Calculated properties

Task: estimate the r2SCAN result for Ag3Ca5 (#193).
Answer: atomic volume 30 A^3/atom
When Ag3Ca5 (I4/mcm) is measured, the volume is 30.32 Å³/atom (diffraction).

Q: What does r2SCAN give for CaMgPt2Si2 (P-3m1)?
A: The orbital-resolved DOS at EF for Ca 3d (eV⁻¹ per Ca atom) is 0.26, the orbital-resolved DOS at EF for Pt 5d (eV⁻¹ per Pt atom) is 0.22 and the orbital-resolved DOS at EF for Si 3p (eV⁻¹ per Si atom) is 0.53.

Q: What does r²SCAN+rVV10 give for TcTlNaCl6 (#163)?
A: The minimum technetium–chlorine bond distance d_min is 2.37 Å, the minimum sodium–chlorine bond distance d_min is 2.76 Å and the minimum thallium–chlorine bond distance d_min is 3.11 Å.

Q: What does r2SCAN give for Al3Ag (#2)?
A: The wavelength at the reflectance minimum is 550 nm and the reflectance R(λ_dip) is 76 %.

Q: What does r2SCAN give for TmFe4Al8 (I4/mmm)?
A: The nearest-neighbour Fe–Fe distance is 2.49 Å, the minimum iron–aluminum bond distance d_min is 2.51 Å and the minimum thulium–aluminum bond distance d_min is 2.96 Å.

Task: estimate the r2SCAN result for Zn2Pt3Sr3 (#63).
Answer: real part of the relative permittivity at 633 nm -1.3 and imaginary part of the dielectric constant at a wavelength of 633 nm 15

Q: What does r²SCAN + SOC give for C8H8ClNO2 (#4)?
A: The VB spin splitting is 0.00 meV and the conduction-electron spin splitting is 0.00 meV.

Task: estimate the r²SCAN+rVV10 result for Ag2HgI4 (I-4).
Answer: hydrostatic pressure coefficient of the energy gap -6.8 meV/GPa, computed volume deformation potential of the band gap aV 0.14 eV, computed direct-gap volume deformation potential aV 0.14 eV and bulk modulus B 19.9 GPa